Q: What does DFT (PBEsol) give for Cr1 Mo2 N6 Ti3 (space group P-6, no. 174)?
A: The cell parameter a is 5.000 Å, the c is 5.531 Å, the calculated density is 6.538 g/cm³, the mean nearest-neighbour distance is 1.987 Å, the smallest first-neighbour distance of chromium is 2.036 Å and the longest Cr–neighbour distance in the first coordination sphere is 2.036 Å.

Q: What does DFT (PBEsol) give for MgZn2O3 (space group Cmc21)?
A: The cell parameter a is 9.739 Å, the lattice constant b is 5.623 Å, the c is 5.196 Å, the calculated density is 4.740 g/cm³ and the mean nearest-neighbour distance is 1.970 Å.

Q: What does DFT (PBEsol) give for ordered Ga0.875Al0.125N (space group P3m1, no. 156) (+2% biaxial strain in the (0001) plane)?
A: The cell parameter a is 3.236 Å, the c is 20.45 Å, the calculated density is 5.615 g/cm³, the mean nearest-neighbour distance is 1.951 Å, the smallest first-neighbour distance of aluminum is 1.899 Å and the longest Al–neighbour distance in the first coordination sphere is 1.946 Å.

Task: estimate the DFT (PBE) result for As4 Ca1 Ni6 (space group P-6m2, no. 187).
Answer: cell parameter a 6.878 Å and c 3.752 Å

When AsI3 (R-3) is measured, a = 7.209, c = 21.436 Å (diffraction) and the density is 4.69 g/cm³ (298 K).
Task: estimate the r²SCAN+D3(BJ) result for AsI3 (arsenic triiodide) (space group R-3, no. 148).
Answer: cell parameter a 7.193 Å, c 20.66 Å and calculated density 4.904 g/cm³

Q: What does DFT (PBE) give for a sheet of PbPS3?
A: The cell parameter a is 6.719 Å, the mean nearest-neighbour distance is 2.245 Å, the thickness d from the bottommost to the topmost atom is 3.423 Å, the smallest first-neighbour distance of sulfur is 2.051 Å and the longest S–neighbour distance in the first coordination sphere is 2.051 Å.

Task: estimate the DFT (PBE) result for Au3 Cu1 Sn4 (space group P-3m1, no. 164) (-1% biaxial strain in the (0001) plane).
Answer: cell parameter a 4.315 Å, c 11.07 Å, calculated density 10.50 g/cm³, mean nearest-neighbour distance 2.762 Å, smallest first-neighbour distance of tin 2.773 Å and longest Sn–neighbour distance in the first coordination sphere 2.888 Å

Task: estimate the DFT (PBE) result for Ge2 Sn1 (space group P-6m2, no. 187) (+2% biaxial strain in the (0001) plane).
Answer: cell parameter a 4.358 Å, c 21.03 Å, calculated density 5.071 g/cm³, mean nearest-neighbour distance 2.591 Å, smallest first-neighbour distance of germanium 2.512 Å and longest Ge–neighbour distance in the first coordination sphere 2.710 Å

Q: What does PBE+U give for Lu1 O8 Sr2 V3 (space group P4mm, no. 99)?
A: The cell parameter a is 3.912 Å and the c is 11.88 Å.

Q: What does DFT-LDA give for Al1 N3 Ta2 (space group P-6m2, no. 187) (at 4 GPa)?
A: The cell parameter a is 2.874 Å, the c is 8.212 Å, the calculated density is 12.19 g/cm³, the mean nearest-neighbour distance is 2.135 Å and the average distance from the Al site to its 6 nearest neighbors is 2.084 Å.

Q: What does DFT-LDA give for Pd1 Pt1 Si2 (space group Pmn21, no. 31) (+0.8% biaxial strain in the (001) plane)?
A: The cell parameter a is 3.555 Å, the lattice constant b is 5.586 Å, the c is 5.909 Å, the calculated density is 10.12 g/cm³, the mean nearest-neighbour distance is 2.419 Å and the smallest first-neighbour distance of platinum is 2.426 Å.

Task: estimate the PBE+D3(BJ) result for Al1 B2 N3 (space group Amm2, no. 38) (at 4 GPa).
Answer: cell parameter a 6.133 Å, lattice constant b 2.683 Å, c 14.39 Å, calculated density 2.541 g/cm³, mean nearest-neighbour distance 1.540 Å and smallest first-neighbour distance of nitrogen 1.354 Å